Calculated properties

Q: What does HSEsol give for the titanium iron oxide TiFeO₃ in Amm2, No. 38?
A: The V/N is 11 Å^3/atom.
Measurements on TiFeO3 (R-3) find a volume of 10.53 Å³/atom (diffraction).

Q: What does DFT-LDA give for the Hf-Ir-Cu-Al compound HfIrCuAl in F4̄3m, No. 216?
A: The formation energy per atom is -0.7 eV per atom.

Q: What does r²SCAN give for the Nb-W-Mo compound NbW₂Mo in F4̄3m, No. 216?
A: The mean Fermi velocity ⟨vF⟩ is 7.765 10⁵ m/s, the orientationally averaged unscreened plasma frequency is 7.325 eV and the product of resistivity and electron mean free path, averaged over directions is 8.223 10⁻¹⁶ Ω m².

Task: estimate the OFR2 result for the lithium silver chloride Li₃AgCl₄ in I4̄2m, No. 121.
Answer: calculated band gap 3.8 eV

Q: What does GGA-PBEsol give for the zinc hafnium oxide Zn₆HfO₈ in Fm3̄m, No. 225?
A: The V/N is 11 Å^3/atom.

Q: What does r²SCAN give for VMgAgSO₃ in P1, No. 1?
A: The formation energy per atom is -1.9 eV per atom.

Task: estimate the HSE result for the rubidium sodium osmium oxide RbNaOsO₄ in I4̄, No. 82.
Answer: calculated direct gap Eg,dir 2.687 eV

Q: What does r²SCAN give for the Mg-Ir-Rh compound Mg₆Ir₂Rh in P3̄m1, No. 164?
A: The ρph(300 K) in the ab plane is 8.413 micro-ohm cm, the 300 K lattice-scattering resistivity along c is 13.17 micro-ohm cm, the electron-phonon coupling constant λ is 0.202 and the electron mean free path (EMFP) at 300 K is 16.92 nm.

Q: What does WC give for the Sc-Ni-Sn compound ScNiSn in P6₃mc, No. 186?
A: The DOS near EF (about ±0.2 eV) is 0.774 states/eV per atom.

Task: estimate the r²SCAN result for Ni₂YGeSb in I4mm, No. 107.
Answer: V/N 18 Å^3/atom

Q: What does HSE give for the yttrium gallium selenide YGaSe₂ in R3̄m, No. 166?
A: The formation energy per atom is -1.4 eV per atom.

Task: estimate the rVV10 result for HgCd₂S₂Se in P1, No. 1.
Answer: average distance between Cd and its 2 nearest neighbours 2.588 Å